Calculated properties

| crystal | symmetry | case | theory | remark | result | measured |
|---|---|---|---|---|---|---|
| B3 beryllium selenide | - | at 6 GPa | GW (G₀W₀@PBE) | - | computed band gap 3.58 eV | BeSe (adamantine, F-43m) at ambient pressure: band gap 4.3 eV (300 K) |
| rock-salt cadmium(II) selenide | - | - | LDA | doubtful: it includes the strain energy of another functional's geometry | energy relative to the wurtzite structure 86.99 meV/atom | - |
| cubic Al<sub>2</sub>AuCo | Fm-3m, No. 225 | - | EAM (force field) | - | lowest optical phonon at the zone centre (negative if imaginary) 101.9 cm⁻¹ | - |
| GaScN2 | R-3m | on the lattice of GaAlN2 | PBEsol | - | mean distance to the nearest neighbour 2.056 Å; mean distance from the Sc site to its 6 nearest neighbours 2.102 Å | - |
| tetragonal IrRuGeSi | P4mm, No. 99 | - | r2SCAN | - | resistivity times mean free path, ρλ (in the basal plane) 10.61 10⁻¹⁶ Ω m²; resistivity times mean free path, ρλ (along c) 9.838 10⁻¹⁶ Ω m² | - |
| tetragonal indium metal | I4/mmm, No. 139 | - | PET-OMAD-S (machine-learned potential) | doubtful | volume 25.6 Å³ per atom | volume 25.49 Å³/atom (diffraction) |
| B1 sodium fluoride | - | - | PET-OMAD-S (machine-learned potential) | - | volume 12.6 Å³ per atom | volume 12.49 Å³/atom (341 K, diffraction) |
| tetragonal LiBGeSe<sub>4</sub> | I-4, No. 82 | - | HSE06@PBE | - | computed smallest direct gap 3.106 eV | - |
| Ir2N | Fm-3m | - | MACE-MPA-0 (machine-learned potential) | - | formation energy 1.34 eV per atom | - |
| B2 CuZn | - | - | r2SCAN | doubtful | resistivity at 300 K 4.0 μΩ cm | resistivity 5 μΩ cm |
| tetragonal NiHf<sub>2</sub> | I4/mcm, No. 140 | - | PBEsol | - | resistivity times mean free path, ρλ (along c) 19.91 10⁻¹⁶ Ω m² | - |
| Cs2AgBiCl6 double perovskite | Fm-3m | - | PET-OMat-S+D3(BJ) (machine-learned potential) | - | volume 31.4 Å³ per atom | volume 31.43 Å³/atom (293 K, diffraction) |
| cubic SnZnPt<sub>6</sub> | Fm-3m, No. 225 | - | PET-OMAD-S (machine-learned potential) | - | shear modulus (Hill average) 70.55 GPa; Young's modulus (Hill average) 191.4 GPa; highest zone-centre vibration of the computed cell 199.5 cm⁻¹; energy of mixing from Pt3Sn and Pt3Zn in the Pm-3m structure -6.392 meV/atom; Poisson's ratio (Hill average) 0.357; longitudinal speed of sound in a polycrystal 4.147 km/s | - |
| tetragonal MoVC | I-4m2, No. 119 | - | PBEsol | - | formation energy -0.26 eV per atom | - |
| clausthalite (lead monoselenide) | - | at 4 GPa | r2SCAN+rVV10 | - | computed smallest direct gap 0.346 eV | PbSe (rocksalt, Fm-3m) at ambient pressure: smallest direct gap 0.29 eV (300 K, direct) |
| trigonal HfSiC<sub>2</sub> | P3m1, No. 156 | - | PBE | - | elastic constant C13 120.8 GPa; elastic constant C33 238.1 GPa; elastic constant C44 46.56 GPa; Poisson's ratio (Hill average) 0.325; longitudinal speed of sound in a polycrystal 5.864 km/s; transverse speed of sound in a polycrystal 2.988 km/s | - |
| trigonal Bi<sub>2</sub>Mg<sub>2</sub>Ba | P-3m1, No. 164 | - | LDA | - | shear modulus (Hill average) 24.14 GPa; Young's modulus (Hill average) 59.90 GPa; elastic constant C11 71.77 GPa; elastic constant C12 22.51 GPa; elastic constant C13 23.14 GPa | - |
| hexagonal carborundum | P-6m2, No. 187 | -1.5% biaxial strain in the (0001) plane | GFN1-xTB (tight binding) | doubtful: it relaxed to a cell whose proportions differ from the given one's by over 8% | volume 15.6 Å³ per atom | unstrained SiC (24-layer polytype, R3m): volume 10.37 Å³/atom (diffraction) |
| cubic zirconium(IV) carbide | - | - | rev-vdW-DF2 | - | density of states within about 0.4 eV of the Fermi level 0.165 states/eV per atom; Drude plasma energy (mean over directions) 3.159 eV; resistivity times mean free path, ρλ (mean over directions) 31.43 10⁻¹⁶ Ω m² | - |
| cubic ordered Cs<sub>0.75</sub>Na<sub>0.25</sub>Cl | Pm-3m, No. 221 | - | LDA | doubtful | hole mass (harmonic mean over directions) 1.239 m_e | - |
| ScAg2 | I4/mmm | - | PBEsol | - | density of states within about 0.2 eV of the Fermi level 0.394 states/eV per atom; mean Fermi velocity 5.190 10⁵ m/s; shear modulus (Hill average) 41.69 GPa; Young's modulus (Hill average) 110.4 GPa; elastic constant C11 125.8 GPa; elastic constant C12 104.2 GPa | - |
| YSi2 | P6/mmm | - | LAK | - | computed band gap 0.00 eV | YSi2 (phase not stated): band gap 0 eV (metallic, no gap) |
| fcc titanium | - | - | r2SCAN | - | volume 17.3 Å³ per atom | Ti (P63/mmc): volume 17.66 Å³/atom (diffraction) |
| wurtzite BeO | P63mc | at 12 GPa | TASK | - | computed band gap 10.43 eV | BeO (wurtzite, P63mc) at ambient pressure: band gap 10.6 eV |